Calculated properties

TaMn$_4$Ru (F-43m), (111) plane strained biaxially by -2% by MACE-MPA-0 (machine-learned potential) -> lowest q = 0 optical phonon frequency ν$_{opt}$ (minus sign if imaginary) -30.29 cm-1
Ti3AuN (Pm-3m) by GGA-PBEsol -> lowest q = 0 optical phonon frequency ν$_{opt}$ (minus sign if imaginary) 134.6 cm-1
Cs2PbF6 (P-3m1) by GGA-PBEsol -> lowest q = 0 optical phonon frequency ν$_{opt}$ (minus sign if imaginary) 51.30 cm-1, mean electronic dielectric constant ε$_∞$ 2.480, directionally averaged long-wavelength refractive index 1.575, birefringence (n$_e$ − n$_o$) -0.028
Sn$_3$GeSe$_4$ (Pm), -2.25% [010] uniaxial strain by rVV10 -> lowest q = 0 optical phonon frequency ν$_{opt}$ (minus sign if imaginary) 26.92 cm-1
CsRbHOCl (P1) by HISS -> lowest q = 0 optical phonon frequency ν$_{opt}$ (minus sign if imaginary) 34.60 cm-1
ZrPtS$_3$Te (P3m1) by r²SCAN+rVV10 -> lowest q = 0 optical phonon frequency ν$_{opt}$ (minus sign if imaginary) 24.57 cm-1
PdPt$_7$Si$_4$ (I-42m) by HSE06 -> lowest q = 0 optical phonon frequency ν$_{opt}$ (minus sign if imaginary) 79.39 cm-1
Ag2GeTe2S (Cmc21), at 1 GPa by PET-OMat-S+D3(BJ) (machine-learned potential) -> lowest q = 0 optical phonon frequency ν$_{opt}$ (minus sign if imaginary) 12.40 cm-1
MgSc$_2$O (R3m) by MACE-MPA-0 (machine-learned potential) -> lowest q = 0 optical phonon frequency ν$_{opt}$ (minus sign if imaginary) 86.30 cm-1
Ca$_2$Pb$_3$Bi$_2$O$_2$ (P-4m2) by HSE06 -> lowest q = 0 optical phonon frequency ν$_{opt}$ (minus sign if imaginary) -75.05 cm-1
A15 V3Ga (Pm-3n), -3% biaxial strain in the (001) plane by GGA-PBEsol -> lowest q = 0 optical phonon frequency ν$_{opt}$ (minus sign if imaginary) 77.70 cm-1
β-MoGe$_2$, [100] axis strained by -3.6%, remaining dimensions unchanged by GGA-PBEsol -> lowest q = 0 optical phonon frequency ν$_{opt}$ (minus sign if imaginary) 204.6 cm-1
Pb3Ge2Se2Te3 (Imm2), on the lattice of Pb3Sn2Se2Te3 by PET-MAD-S 1.6 (machine-learned potential) -> lowest q = 0 optical phonon frequency ν$_{opt}$ (minus sign if imaginary) -113.2 cm-1
Y2BiO2 (I4/mmm) by SevenNet-l3i5 (machine-learned potential) -> lowest q = 0 optical phonon frequency ν$_{opt}$ (minus sign if imaginary) 58.13 cm-1
NaSnH (P21/m) by MACE-MPA-0 (machine-learned potential) -> lowest q = 0 optical phonon frequency ν$_{opt}$ (minus sign if imaginary) 78.68 cm-1
TiMo$_3$Si$_2$C$_6$ (P3m1), -1.5% [0001] uniaxial strain by MACE-MPA-0 (machine-learned potential) -> lowest q = 0 optical phonon frequency ν$_{opt}$ (minus sign if imaginary) -127.4 cm-1
Sc$_6$As$_2$PS$_3$ (C2/m) by r²SCAN -> lowest q = 0 optical phonon frequency ν$_{opt}$ (minus sign if imaginary) 131.7 cm-1
Ti$_2$NbCu$_3$ (P-6m2) by GGA-PBEsol -> lowest q = 0 optical phonon frequency ν$_{opt}$ (minus sign if imaginary) 52.65 cm-1
AgNbWAl$_9$ (Fmm2) by PET-OMAD-S (machine-learned potential) -> lowest q = 0 optical phonon frequency ν$_{opt}$ (minus sign if imaginary) -56.84 cm-1
Si (Ia-3), (001) plane strained biaxially by -2% by r²SCAN (remark: metallic, and in good metals electrons carry most of the heat; the lattice part leaves out scattering by electrons, so may be too high) -> lowest q = 0 optical phonon frequency ν$_{opt}$ (minus sign if imaginary) 170.7 cm-1, isotropic average of the lattice thermal conductivity tensor at room temperature 28.74 W/(m K), κ$_l$,avg (300 K, no isotope scattering) 29.53 W/(m K); vs experiment: unstrained Si (Ia-3): thermal conductivity = 20 W/(m K) (polycrystal, 300 K, measured total)
RbCsSc2Se4 (P-6m2) by r²SCAN -> lowest q = 0 optical phonon frequency ν$_{opt}$ (minus sign if imaginary) 41.11 cm-1, mean electronic dielectric constant ε$_∞$ 5.807, directionally averaged long-wavelength refractive index 2.410, birefringence (n$_e$ − n$_o$) -0.322
V$_2$TiMoSi$_4$ (Pmm2) by GGA-PBEsol -> lowest q = 0 optical phonon frequency ν$_{opt}$ (minus sign if imaginary) 123.6 cm-1
KMnF$_2$Cl$_2$ (P4/mmm) by GGA-PBEsol -> lowest q = 0 optical phonon frequency ν$_{opt}$ (minus sign if imaginary) 87.62 cm-1
CoNiZn2 (P4/mmm) by HSE06 -> lowest q = 0 optical phonon frequency ν$_{opt}$ (minus sign if imaginary) 107.3 cm-1
Sr$_2$MgIn$_3$ (Cm) by GGA-PBEsol -> lowest q = 0 optical phonon frequency ν$_{opt}$ (minus sign if imaginary) 62.43 cm-1, total EPC strength λ 0.334, electron mean free path λ (300 K) 6.656 nm
Ti$_6$WO$_{12}$ (R-3) by r²SCAN -> lowest q = 0 optical phonon frequency ν$_{opt}$ (minus sign if imaginary) 111.4 cm-1
Rb2AuCl (R-3m) by SevenNet-0+D3(BJ) (machine-learned potential) (remark: doubtful: it relaxed to a cell whose proportions differ from the given one's by over 8%) -> lowest q = 0 optical phonon frequency ν$_{opt}$ (minus sign if imaginary) 55.09 cm-1
Rb$_2$CaCdF$_6$ (Fm-3m) by r²SCAN+D3(BJ) -> lowest q = 0 optical phonon frequency ν$_{opt}$ (minus sign if imaginary) -53.80 cm-1, mean electronic dielectric constant ε$_∞$ 2.176, directionally averaged long-wavelength refractive index 1.475, birefringence (n$_e$ − n$_o$) 0.000
Sc2BiSe (R-3m), on the lattice of In2BiSe by HSE06 -> lowest q = 0 optical phonon frequency ν$_{opt}$ (minus sign if imaginary) 84.01 cm-1
K$_2$LiScI$_2$Br$_4$ (I4/m), (110) plane strained biaxially by +1.5% by GGA-PBEsol -> lowest q = 0 optical phonon frequency ν$_{opt}$ (minus sign if imaginary) 12.81 cm-1, mean electronic dielectric constant ε$_∞$ 3.832, directionally averaged long-wavelength refractive index 1.958
Ti$_2$Cr (Cmcm), +2.4% [010] uniaxial strain by PET-MAD-S 1.6 (machine-learned potential) -> lowest q = 0 optical phonon frequency ν$_{opt}$ (minus sign if imaginary) 127.3 cm-1
Ir$_5$Pt$_3$ (P4/mmm) by SevenNet-l3i5 (machine-learned potential) -> lowest q = 0 optical phonon frequency ν$_{opt}$ (minus sign if imaginary) 41.42 cm-1